Compound  Space group  Case  Theory  Remark  Result  measured
wurtzite gallium(III) antimonide  -  (10-10) facet, 11.2 Å thick film  PBEsol  -  surface formation energy 0.47 J/m^2  -
tetragonal AlGaP2 (aluminum gallium phosphide)  P-4m2, No. 115  point defect P_Ga^{0}, 32-atom supercell, elemental reference states  PBEsol  -  defect formation enthalpy ΔHf 2.50 eV  -
S  C2  -  PBE+D3(BJ)  -  G_Hill 9.29 GPa; Young's modulus (Voigt–Reuss–Hill average) 23.41 GPa; Poisson's ratio (Voigt–Reuss–Hill average) 0.260; isotropic aggregate VP 3.579 km/s; polycrystalline shear wave velocity 2.040 km/s; Debye temperature ΘD from the average sound velocity 234.5 K  S (Fddd): Young's modulus 19.5 GPa; S (amorphous, glassy): Poisson's ratio 0.379 (273 K); S (orthorhombic, Fddd): shear modulus 5.3 GPa (single crystal, 298 K, isotropic aggregate value); S (α, Fddd): Debye temperature 250 K
orthorhombic intermetallic Nb2WMo  Cmmm, No. 65  (010) facet, 6.8 Å thick film  LDA  -  workfunction 4.92 eV  -
corundum-type In2O3  R-3c  (0001) surface, 7.4 Å film  HSE06@PBE  -  CBM depth below vacuum 4.95 eV  In2O3 (Ia-3): electron affinity 4.5 eV
triclinic Al3P2As  P1, No. 1  point defect Al_i^{0}, 24-atom supercell, elemental reference states  WC  doubtful: it includes the strain energy of another functional's geometry  defect formation enthalpy ΔHf 3.17 eV  -
tetragonal Ga2AlN3 (gallium aluminum nitride)  I-4m2, No. 119  point defect Si_Al, 1 of 5 replaced  PBEsol  -  lattice parameter along the a axis 3.154 Å; lattice parameter c 13.35 Å; mean distance between the dopant and its 4 nearest neighbours 1.784 Å; per-atom volume change ΔV/V0 0.031 %  -
chalcopyrite copper aluminium disulphide  I-42d, No. 122  (110) facet, 5.7 Å thick film  PBEsol  -  theoretical bandgap 1.11 eV  bulk CuAlS2 (I-42d): band gap 3.35 eV